Computed values

We ran r2SCAN+U+rVV10 on NiRe2O8 (C2/m) and found that its volume is 14.2 Å³/atom.
When SrMnHf2O6 (Pmc21) (kelvin: 600) is calculated with PBEsol+DMFT on the frontier bands at 600 K, paramagnetic, the paramagnet's gap by DMFT on the frontier bands is 5.2 eV, the paramagnet's lasting local moment along one axis by DMFT on the frontier bands is 5 μB and the instantaneous local moment along one axis by DMFT on the frontier bands is 5 μB.
We ran DFT (r2SCAN) on Mn2GaN4 (Fd-3m) and found that its largest atomic moment is 2.57 μB, its magnetisation is 0.85 T, its size of the spin polarisation at Fermi level is 100 % and its lead of parallel spins over the best other order is 89 meV per magnetic atom.
We ran rev-vdW-DF2 on IrTeI (P3m1) and found that its density is 9.00 g/cm³ and its energy above competing phases is 67 meV/atom.
We ran r2SCAN+U on LiCoPO4 (Pna21) and found that its density is 3.20 g/cm³ and its energy above competing phases is -6 meV/atom.
When gamma-Fe2SiO4 (Fd-3m) is calculated with DFT (r2SCAN), the volume is 9.8 Å³/atom. In experiments on Fe2SiO4 (Fd-3m), the volume is 9.98 Å³/atom (293 K, diffraction).
When HfNiGa (P-62m) is calculated with DFT (PBE), the volume is 15.6 Å³/atom.
We ran DFT (r2SCAN) on LiAgO2 (P42/mmc) and found that its volume is 11.6 Å³/atom.
When Cu2ZnTcO6 (P-1) is calculated with r2SCAN+rVV10, the formation energy is -1.16 eV/atom.
We ran r2SCAN+rVV10 on FeTiO4 (Cmmm) and found that its largest atomic moment is 2.96 μB, its magnetisation is 0.00 T and its lead of parallel spins over the best other order is -168.3 meV per magnetic atom.
We ran r2SCAN+rVV10 on Bi2O3 (P-3m1) and found that its formation energy is -1.26 eV/atom. In experiments on Bi2O3 (P21/c), the formation enthalpy is -571 kJ/mol (298 K).
When CaAu2Ge2 (I4/mmm) is calculated with DFT (PBE), the density is 9.08 g/cm³, the energy above competing phases is 22 meV/atom, the cohesive energy is 3.54 eV/atom and the states at Fermi level is 0.31 per eV per atom. When it is measured, the density is 9.58 g/cm³ (ThCr2Si2 type, X-ray density, X-ray diffraction).